Simulation summary

HfTiO4 in P-421m (-1.6% biaxial strain in the (001) plane) was studied in PBEsol, where its volume equals 11.1 Å³/atom.

Within AM05, Mn4FeRu3Ni4Al4 in P-43m, No. 215 (remark: doubtful: it includes the strain energy of another functional's geometry) is found to have an energy of formation of -0.29 eV/atom.

MgHg3Se4 in C2/m was studied in evGW0@r²SCAN, where its computed smallest direct gap equals 1.372 eV.

GdOCl in P4/nmm (-1.5% uniaxial strain along [001]) was studied in HSE06, where its net moment equals 2.33 μB/atom.

Within r²SCAN0, MgCu2SiS4 in Pmn21, No. 31 (+0.5% equibiaxial strain in (001)) is found to have a computed smallest direct gap of 4.049 eV. When unstrained MgCu2SiS4 (Pmn21) is measured, the band gap is 3.2 eV (powder, UV/Vis/NIR diffuse reflectance).

Within PBEsol, Zn2SnGeP4 in P1, No. 1 is found to have an energy relative to the I-4 order of 1.273 meV/atom.

FeAu8 in I4/mmm, No. 139 was studied in MACE-MPA-0 (machine-learned potential), where its elastic constant C44 equals 34.80 GPa, its Poisson's ratio (Hill average) equals 0.421, its longitudinal speed of sound in a polycrystal equals 3.066 km/s, its transverse speed of sound in a polycrystal equals 1.134 km/s and its elastic Debye temperature equals 147.5 K.

Within r²SCANh, Ga3AlBP5 in R3m, No. 160 is found to have a computed band gap of 1.58 eV.

W4Ni in I4/m, No. 87 (-3% equibiaxial strain in (001)) was studied in optB88-vdW, where its density of states within about 0.2 eV of the Fermi level equals 0.818 states/eV per atom.

Within HSE06, Al6Si5 in R-3c, No. 167 (pressure: 15 GPa) is found to have a change in volume of -12.82 %.

Within HSE06+BSE, Ba3SrO4 in Cmmm, No. 65 is found to have a refractive index at 589 nm with excitons of 2.087.

Within SevenNet-0 (machine-learned potential), LaGaB2O6 in R-3 is found to have an elastic constant C44 of 44.95 GPa, a Poisson's ratio (Hill average) of 0.329, a longitudinal speed of sound in a polycrystal of 6.552 km/s, a transverse speed of sound in a polycrystal of 3.305 km/s and an elastic Debye temperature of 492.6 K.

Si2CGe in Pmc21, No. 26 (-1% equibiaxial strain in (100)) was studied in HSE06, where its computed band gap equals 0.00 eV.

Mg2Ni2Si3 in C2/m was studied in LDA, where its density of states within about 0.2 eV of the Fermi level equals 0.295 states/eV per atom.

NiGaF6 in R-3, No. 148 (without spin polarization) was studied in r2SCAN, where its density of states within about 0.4 eV of the Fermi level equals 0.603 states/eV per atom.

AlB4P5 in Imm2 was studied in SCAN (remark: doubtful: it includes the strain energy of another functional's geometry), where its energy of formation equals -0.39 eV/atom.